Computed values

Formula & Space group & Theory & Result & observed \\
\hline
BaCaPtSi$_{3}$ & Fmmm & DFT (r2SCAN) & field gradient Vzz (Ba) -6.49 ×10²¹ V/m²; field gradient's asymmetry (Ba) 0.93; quadrupole coupling size (Ba) 37.1 MHz; highest NQR line (Ba) 21.0 MHz; field gradient Vzz (Ca) -1.40 ×10²¹ V/m²; field gradient's asymmetry (Ca) 0.35 & - \\
MnFeCuGe$_{2}$ & Pmma & DFT (r2SCAN) & field gradient Vzz (Cu) 2.83 ×10²¹ V/m²; field gradient's asymmetry (Cu) 0.03; quadrupole coupling size (Cu) 15.1 MHz; highest NQR line (Cu) 7.54 MHz & - \\
Ba$_{2}$SrBi$_{2}$ & Cmc2$_{1}$ & r²SCAN+rVV10 & field gradient Vzz (Sr) 3.01 ×10²¹ V/m²; field gradient's asymmetry (Sr) 0.14; quadrupole coupling size (Sr) 22.2 MHz; highest NQR line (Sr) 3.69 MHz & - \\
Na$_{4}$Ag$_{2}$SbP & Amm2 & DFT (r2SCAN) & field gradient Vzz (P) -2.09 ×10²¹ V/m²; field gradient's asymmetry (P) 0.07 & - \\
CsBe2UCl8 & R-3 & r²SCAN+U & field gradient Vzz (Cs) 4.98 ×10²¹ V/m²; field gradient's asymmetry (Cs) 0.00; quadrupole coupling size (Cs) 0.413 MHz; highest NQR line (Cs) 0.089 MHz; field gradient Vzz (Be) -0.37 ×10²¹ V/m²; field gradient's asymmetry (Be) 0.00 & - \\
KGaOS & Pmc2$_{1}$ & DFT (r2SCAN) & field gradient Vzz (K) -3.53 ×10²¹ V/m²; field gradient's asymmetry (K) 0.72; quadrupole coupling size (K) 5.14 MHz; highest NQR line (K) 2.79 MHz; field gradient Vzz (Ga) -5.24 ×10²¹ V/m²; field gradient's asymmetry (Ga) 0.12 & - \\
BaTi$_{2}$Nb$_{2}$O$_{6}$ & P4/mmm & r²SCAN+U & field gradient Vzz (Ba) -2.02 ×10²¹ V/m²; field gradient's asymmetry (Ba) 0.00; quadrupole coupling size (Ba) 11.5 MHz; highest NQR line (Ba) 5.77 MHz; field gradient Vzz (Ti) -4.89 ×10²¹ V/m²; field gradient's asymmetry (Ti) 0.00 & - \\
Zr11Fe4Zn9 & Cmmm & DFT (r2SCAN) & field gradient Vzz (Fe) 2.58 ×10²¹ V/m²; field gradient's asymmetry (Fe) 0.08 & - \\
SnGeVO$_{6}$ & P4$_{2}$nm & r²SCAN+U & field gradient Vzz (Sn) 5.91 ×10²¹ V/m²; field gradient's asymmetry (Sn) 0.04; field gradient Vzz (Ge) 2.56 ×10²¹ V/m²; field gradient's asymmetry (Ge) 0.17; quadrupole coupling size (Ge) 12.1 MHz; highest NQR line (Ge) 2.02 MHz & - \\
northupite (Na$_{3}$Mg(CO$_{3}$)$_{2}$Cl) & - & DFT (r2SCAN) & field gradient Vzz (Na) -0.51 ×10²¹ V/m²; field gradient's asymmetry (Na) 0.11; quadrupole coupling size (Na) 1.29 MHz; highest NQR line (Na) 0.646 MHz; field gradient Vzz (Mg) 0.127 ×10²¹ V/m²; field gradient's asymmetry (Mg) 0.00 & - \\
LiC6 & P6/mmm & DFT (r2SCAN) & field gradient Vzz (Li) 0.08 ×10²¹ V/m²; field gradient's asymmetry (Li) 0.00; quadrupole coupling size (Li) 0.079 MHz; highest NQR line (Li) 0.039 MHz; field gradient Vzz (C) 0.91 ×10²¹ V/m²; field gradient's asymmetry (C) 0.06 & quadrupole coupling = 0.046 MHz (for Li, for ⁷Li, by nuclear magnetic resonance, on lithium-intercalated highly oriented pyrolytic graphite) \\
Pb(AsF$_{6}$)F & P$\bar{1}$ & r²SCAN+rVV10 & field gradient Vzz (Pb) 27.3 ×10²¹ V/m²; field gradient's asymmetry (Pb) 0.78; field gradient Vzz (As) 0.80 ×10²¹ V/m²; field gradient's asymmetry (As) 0.31; quadrupole coupling size (As) 6.02 MHz; highest NQR line (As) 3.06 MHz & - \\